First-principles data

MgCoP$_2$O$_7$ (space group C2) by r2SCAN+U -> net spin moment 0.00 μ_B/atom
HfW (space group Cmmm) by r²SCAN -> net spin moment 0.00 μ_B/atom
MoOsZn4 (space group F-43m) by r²SCAN -> net spin moment 0.00 μ_B/atom
CaNi$_4$Zn (space group P$\bar{6}$m2) by r²SCAN -> net spin moment 0.19 μ_B/atom
GdTaO$_4$ (space group P2/c) by r2SCAN+rVV10 -> net spin moment 0.00 μ_B/atom; vs experimental value: GdTaO4 (C2/c): saturation moment per atom 1.147 μB (powder, saturating magnetisation at 2 K and 9 T)
C$_4$H$_4$I$_2$ (space group P$\bar{1}$) by r2SCAN+rVV10 -> net spin moment 0.00 μ_B/atom
LiMg$_3$(PO$_4$)(P$_2$O$_7$) (space group Pnma) by r²SCAN -> net spin moment 0.00 μ_B/atom
β-LaSc$_3$(BO$_3$)$_4$ (space group R32) by r²SCAN -> net spin moment 0.00 μ_B/atom
magnesite (MgCO$_3$) by r2SCAN+rVV10 -> net spin moment 0.00 μ_B/atom
Cd$_2$MnTe$_3$ (space group P3m1) by r2SCAN+rVV10 -> net spin moment 0.00 μ_B/atom
AgTaWO$_6$ (space group Ima2) by r²SCAN -> net spin moment 0.00 μ_B/atom
Tm$_4$GeSe$_3$ (space group I4/mmm) by r2SCAN+rVV10 (remark: 4f moments left out) -> net spin moment 0.00 μ_B/atom
Ba$_2$P$_2$S$_6$ (space group P2$_1$/c) by HSE -> net spin moment 0.00 μ_B/atom
Ag8HgZn15B8O32 (space group I-4) by r2SCANh -> net spin moment 0.00 μ_B/atom
RhPd$_{15}$B$_8$ (space group Cm) by r²SCAN -> net spin moment 0.00 μ_B/atom
B2 CoGa (space group Pm$\bar{3}$m) by GGA-PBEsol -> net spin moment 0.00 μ_B/atom
Y$_5$Hg$_3$ (space group P6$_3$/mcm) by r2SCAN+rVV10 (remark: the magnetic order is undecided) -> net spin moment 0.11 μ_B/atom
Cu$_2$InS$_3$ (space group Fdd2) by r²SCAN -> net spin moment 0.00 μ_B/atom
Sc$_3$Cu (space group Pnma) by r2SCAN+rVV10 -> net spin moment 0.00 μ_B/atom
La$_4$GeAsTe$_2$ (space group P2/m) by r2SCAN+rVV10 -> net spin moment 0.00 μ_B/atom
δ-FeAl$_3$Si$_2$ (space group Pbcn) by GGA-PBEsol -> net spin moment 0.00 μ_B/atom
Al$_7$SbC$_{32}$N$_{16}$H$_{32}$Br$_{24}$ (space group C2) by r2SCAN+D4 -> net spin moment 0.00 μ_B/atom
LaIn3S6 (space group P21/m) by HSE -> net spin moment 0.00 μ_B/atom
Zn$_2$InAsTe$_2$ (space group P3m1) by r²SCAN -> net spin moment 0.00 μ_B/atom
Ba$_{24}$Bi$_{15}$SbO$_{64}$ (space group R3m) by r²SCAN -> net spin moment 0.00 μ_B/atom
MgBeTe$_2$ (space group I$\bar{4}$2d) by PBE0 -> net spin moment 0.00 μ_B/atom
LaAu$_2$AlGe (space group P4/nmm) by r²SCAN -> net spin moment 0.00 μ_B/atom
La2ZnAs4 (space group I-4m2) by r2SCAN+rVV10 -> net spin moment 0.00 μ_B/atom
LaSnH (space group Cmcm) by r²SCAN -> net spin moment 0.00 μ_B/atom
MnMo$_3$Sb$_4$O$_4$F$_{36}$ (space group P1) by r2SCAN+U+rVV10 (remark: the magnetic order is undecided) -> net spin moment 0.02 μ_B/atom
MgSnF$_4$ (space group C2) by r2SCAN+rVV10 -> net spin moment 0.00 μ_B/atom
Zr$_2$TiAl$_3$ (space group P6$_3$/mmc) by r²SCAN -> net spin moment 0.14 μ_B/atom